DFT results

rhombohedral GaPtO2 in R-3m; r2SCAN+rVV10; energy width ΔE of the transparent range above the lowest plasmon resonance: 0.00 eV; energy width of the hyperbolic regime: 1.33 eV; C* (CIE L*C*h): 7; CIE L*: 61; color coordinate a*: 7; CIELAB b*: -2
ThGeS in I4/mmm; r2SCAN; cell volume per atom: 22.5 A^3/atom [experiment: volume = 22.18 Å³/atom (diffraction)]
hexagonal Pt3Pd3Ti2 in P63/mmc; PBEsol; lowest plasma frequency ω_p along any direction: 1.17 eV; free-carrier plasma frequency along the direction where it is highest: 1.49 eV; rms electron velocity at the Fermi level: 2.41 10⁵ m/s; product of bulk resistivity and electron mean free path: 79.3 10⁻¹⁶ Ω m²; (ρλ)_min (best transport axis): 64.1 10⁻¹⁶ Ω m²; resistivity times electron mean free path along the axis where the product is largest: 150.4 10⁻¹⁶ Ω m²
orthorhombic Al4Bi2O9 in Pbam; HSE06; calculated direct band gap: 4.07 eV
trigonal BeCu2 in P-3m1; r2SCAN; cell volume per atom: 10.4 A^3/atom
orthorhombic PbI2 in Pmmn; r2SCAN+rVV10; total magnetic moment per atom: 0.00 μ_B/atom
monoclinic Ca3Sr5Si4 in Pm; HSE06; calculated direct band gap: 0.83 eV
orthorhombic CHAsO in Cmc21; HSE06; calculated VBM–CBM gap: 3.84 eV
orthorhombic SiSe2; r2SCAN+rVV10, averaged at 300 K; average hole effective mass: 1.50 m0
orthorhombic NaKSe3 in Cmc21; PBE; cell volume per atom: 28.7 A^3/atom
triclinic NdLi5B16O28 in P1; r2SCAN; formation energy: -2.63 eV per atom
orthorhombic Cd3I4Cl2 in Pmmn; r2SCAN, of the electrons alone, at long wavelengths; birefringence magnitude: 0.131; refr. index: 2.071
(HF)4(NO2F) in P1; optB86b-vdW; calculated VBM–CBM gap: 4.56 eV
Cs2KBiF6 in Fm-3m; r2SCAN+rVV10; formation energy: -2.89 eV per atom
monoclinic TlC2O2 in C2/m; r2SCAN; formation energy with respect to competing phases: 299 meV atom⁻¹
hexagonal Zr5Ge3 in P63/mcm; r2SCAN; cell volume per atom: 19.9 A^3/atom
orthorhombic RhLaS3 in Cmcm; DD-r2SCANH with spin-orbit coupling; calculated VBM–CBM gap: 0.96 eV
hexagonal BeNi4La in P-6m2; r2SCAN; density: 7.81 g cm⁻³; energy of cohesion: 4.65 eV per atom; Fermi-level density of states: 0.649 per eV per atom
tetragonal GaTlTe2 in I4/mcm; PBEsol, on the structure from r2SCAN+rVV10, of the electrons alone; PBEsol refractive index: 3.803; Δn (PBEsol): 0.117
cubic YOF in F-43m; r2SCAN; density: 5.28 g cm⁻³; formation energy with respect to competing phases: 47 meV atom⁻¹; energy of cohesion: 6.78 eV per atom [experiment: YOF (phase not stated): density = 5.18 g/cm³]
tetragonal MgCs2F4 in I4/mmm; r2SCAN; cell volume per atom: 18.4 A^3/atom
rhombohedral Cd4AuNaAs2 in R-3m; r2SCAN; total magnetic moment per atom: 0.00 μ_B/atom
rhombohedral Bi2Cs2GeTe5 in R3m; r2SCAN+rVV10; formation energy: -0.58 eV per atom
monoclinic BaN6 in C2/m; HSE06; high-frequency dielectric constant: 2.62; frequency of the softest optical mode at the Brillouin-zone center: 67 cm^-1; maximum zone-center phonon frequency with LO-TO splitting: 2320 cm^-1
triclinic CdKGeAs2 in P-1; r2SCAN+rVV10; electron effective mass: 0.44 m0
hexagonal LaCsO2 in P63/mmc; HSE06; calculated VBM–CBM gap: 4.25 eV
rhombohedral KAsTe2 in R-3m; r2SCAN+rVV10; static dielectric constant κ: 70.2
hexagonal InTh2 in P63/mmc; r2SCAN; cell volume per atom: 30.4 A^3/atom
tetragonal CsF5 in I4/mmm; r2SCAN; total magnetic moment per atom: 0.00 μ_B/atom
hexagonal Cd3Pt2La in P6/mmm; r2SCAN; formation energy: -0.60 eV per atom
Pd2SbTe in P-6m2; PBEsol; average linear CTE at 300 K from full quasi-harmonic PBEsol calculations: 13.2 10⁻⁶/K; magnitude ratio of negative to positive mode contributions to the CTE at 300 K (PBEsol): 1 %; mean linear CTE mismatch vs 8 × 10⁻⁶/K (300–1000 K, PBEsol): 4.4 10⁻⁶/K
LiEr3SiS7 in P63; r2SCAN+rVV10; hydrostatic piezoelectric coefficient d_h: 19.2 pC/N; lowest principal piezoelectric d coefficient (E ∥ polar axis): -29.3 pC/N; maximum shear-mode piezoelectric charge coefficient: 83.0 pC/N; max. thickness-shear k²: 31.9 %